DFT results

The (110) surface of ZrPtAu [I4mm] was studied in learned potential, on a structure that it relaxed and DFT didn't, where its CO adsorption energy from a machine learning potential (structure relaxed with that potential, not DFT) equals -0.89 eV.

calcium thorium nitride (CaThN₂) [R-3m] was studied in r2SCAN, where its volume equals 16.8 Å3/atom.

Within r2SCAN, the LuScTi₄Ni₈Pd₁₀ (110) surface [P4/mmm] (spin-paired calculation) is found to have a surface energy of 2.13 J m-2.

Within r²SCAN+U, scaled to measurement, NaSrMoReO₈ [I-4] is found to have an Eem(Mn²⁺) from r²SCAN+U of 2.49 eV.

Within r2SCAN, a neutral O vacancy in Pb5Ir3O14 [R-3m] (O-rich) is found to have a formation energy E_f of -0.07 eV.

lanthanum nickel oxide (La₄Ni₃O₁₂) [C2/m] was studied in HSE06, where its computed smallest direct band-gap energy Eg,dir equals 2.21 eV.

Within r²SCAN+rVV10, Rb₃NbTeS₃ [Pmc2₁] is found to have a net magnetization of 0.00 μB per atom.

Within r²SCAN+rVV10, TaNb₅O₈(PO₄)₄F₂ [P2₁/c] is found to have a net magnetization of 0.00 μB per atom.

Li2ZnF4 [P4122] was studied in r2SCAN, where its net magnetization equals 0.00 μB per atom.

Zn3Al2Ge3As8 [I-43m] was studied in r²SCAN+rVV10, where its compression modulus equals 72 GPa.

Within r2SCAN, the (011) surface plane of rhodium indium telluride (Rh₃In₆Te) [Fmm2] is found to have a surface energy of 0.92 J m-2.

Within r2SCAN, type-I clathrate germanium is found to have a computed band gap of 1.51 eV.

copper palladium telluride (CuPdTe₂) [R3m] was studied in optB86b-vdW, where its E_f equals -0.14 eV/atom.

Within learned potential, on a structure that it relaxed and DFT didn't, the (001) surface plane of Zr₃Ru₂Ag₂ intermetallic [I4/mmm] (slab: large) is found to have an E_ads(H) from an ML potential on its own relaxed geometry without DFT relaxation of -0.11 eV, a CO adsorption energy from a machine learning potential (structure relaxed with that potential, not DFT) of -0.17 eV and a H adsorption energy minus CO adsorption energy from a machine-learned potential (geometry optimised with that potential, not DFT) of 0.05 eV.

Within the study of adsorption in HSE06 (starting from r²SCAN's structures), the TmMoO₄Cl (001) surface [C2/m] is found to have an energy of adsorption of CO from the Heyd–Scuseria–Ernzerhof (HSE06) functional of -0.32 eV, an energy of adsorption of H₂O from the Heyd–Scuseria–Ernzerhof (HSE06) functional of -0.78 eV and a HSE06-calculated ΔΔE_ads(CO − H₂O) of 0.46 eV.

The (210) surface plane of ScNi₄In intermetallic [F-43m] (spin-paired calculation) was studied in r2SCAN, where its surface energy equals 2.01 J m-2.

HgZnSn2P4 [I-42m] was studied in r2SCAN, where its r2SCAN-calculated ε_inf equals 12.70.

Within r²SCAN+rVV10, Bi₃SbS₆ [P2₁/m] is found to have an E_f of -0.40 eV/atom.

the Sc₂SiAs (101) surface [Cmcm] was studied in r²SCAN+rVV10, where its E_vac − EF equals 4.10 eV.

Ca4TlN [Cmcm] was studied in r²SCAN+rVV10, where its E_f equals -0.70 eV/atom.

Within r²SCAN+rVV10, NaGeB₃ [Cmcm] is found to have a net magnetization of 0.00 μB per atom.

ZrCo (zirconium cobalt) [Cmcm] was studied in r²SCAN+rVV10, where its computed band gap equals 0.00 eV.

The (201) surface plane of Co₂Ni₅ intermetallic [C2/c] was studied in r2SCAN, where its r²SCAN adsorption energy of H equals -0.62 eV, its r²SCAN adsorption energy of S equals -2.00 eV and its r2SCAN adsorption energy of H relative to that of S equals 1.39 eV.

CuAu-ordered InGaSb₂ was studied in the study of doping limits (r²SCAN+rVV10, against HSE06's band edges), where its n-type pinning energy below the CBM equals -0.55 eV and its VBM-referenced Fermi energy at the hole-doping limit equals -0.73 eV.

SrZn12 [Fm-3c] was studied in r2SCAN, where its volume equals 16.3 Å3/atom.

Experiment gives KSbP2S6 (P21) a band gap of 2.9 eV (powder, 295 K, UV-vis diffuse reflectance) and an optical gap of 2.9 eV (give or take 0.1, at room temperature, by diffuse reflectance, on a powder). KSbP₂S₆ [P2₁] was studied in HSE06, where its computed smallest direct band-gap energy Eg,dir equals 3.17 eV and its computed band gap with SOC equals 3.09 eV.

ScGa2 [Imma] was studied in r2SCAN, where its shear modulus equals 56 GPa and its E equals 139 GPa.

The (10-10) surface plane of magnesium tin telluride (Mg₂Sn₅Te₈) [P-3m1] was studied in r2SCAN, where its surface energy equals 0.19 J m-2.

Measurements on MgSO4 (Pnma) find a volume of 11.35 Å³/atom (293 K, diffraction). MgSO4 [Pnma] was studied in PBE0, where its volume equals 11.5 Å3/atom.

nickel hafnium oxide (NiHf₁₁O₂₄) [P-1] was studied in r2SCAN, where its energy to create one oxygen vacancy on a crystal facet equals 0.16 eV.

Fe2VSi [Ama2] was studied in r2SCAN, where its E_f equals -0.24 eV/atom.

Within r²SCAN+U, Cs₉K₃Mn₂W₄O₂₄ [P-1] is found to have a volume of 21.4 Å3/atom.